Bi2 Cl6 S7 Se1 W4 [P3] by DFT (r2SCAN) => atomic volume 24.7 Å³/atom
Bi1 In1 Sn6 Te8 [P4/mmm] by DFT (r2SCAN) => atomic volume 32.5 Å³/atom
Bi1 In1 Mg2 O6 [R3] by hybrid DFT (HSE06) => atomic volume 11.8 Å³/atom
rutile MoO2 [P42/mnm] by r²SCAN+U => atomic volume 11.6 Å³/atom; vs observed: volume 11.02 Å³/atom (diffraction)
KFe8Sc15S32 [R-3m] by DFT (r2SCAN) => atomic volume 20.9 Å³/atom
O9 Si4 Sr1 [C2] by hybrid DFT (HSE06) => atomic volume 14.5 Å³/atom
H4 O12 Rh5 S4 Se4 Y8 [P2/m] by r²SCAN+D4 => atomic volume 14.4 Å³/atom
Be7 Hg1 Te8 [C2] by DFT (r2SCAN) => atomic volume 24.0 Å³/atom
CsAgPaSbSe2 [Cmcm] by DFT (r2SCAN) => atomic volume 33.0 Å³/atom
S4 Sn1 Zn2 [I-4] by hybrid DFT (HSE06) => atomic volume 22.7 Å³/atom
Ir6 O1 [P-3m1] by DFT (r2SCAN) => atomic volume 13.9 Å³/atom
Ba5 Bi6 Cl30 Te1 [C2] by HSEsol => atomic volume 32.3 Å³/atom
B21 Ca4 Si3 [Cmmm] by DFT (r2SCAN) => atomic volume 11.4 Å³/atom
half-Heusler LiInSn by DFT (r2SCAN) => atomic volume 25.4 Å³/atom; vs observed: volume 24.80 Å³/atom (diffraction)
Al1 Li4 Mg2 Mn2 O12 Sc3 [P2] by r²SCAN+U => atomic volume 9.7 Å³/atom
Ca2 Mg1 Rh2 [Immm] by DFT (r2SCAN) => atomic volume 21.2 Å³/atom
CoAl [P213], no spin by DFT (r2SCAN) => atomic volume 11.8 Å³/atom
La1 Na1 O12 Si2 Te2 [P312] by r²SCAN+rVV10 => atomic volume 12.0 Å³/atom
C4 Hf1 W1 Zr2 [P63/mmc] by DFT (r2SCAN) => atomic volume 12.1 Å³/atom
Ce1 La2 N5 P1 [P4/ncc] by DFT (r2SCAN) => atomic volume 14.4 Å³/atom
Ca1 In2 Se4 [Pnma] by HSE06+D3 => atomic volume 23.6 Å³/atom
V2P [Pnma] by DFT (r2SCAN) => atomic volume 12.5 Å³/atom
LaSmO2I2 [Pmma] by DFT (r2SCAN) => atomic volume 26.8 Å³/atom
RhCdSn [Fddd] by DFT (r2SCAN) => atomic volume 19.7 Å³/atom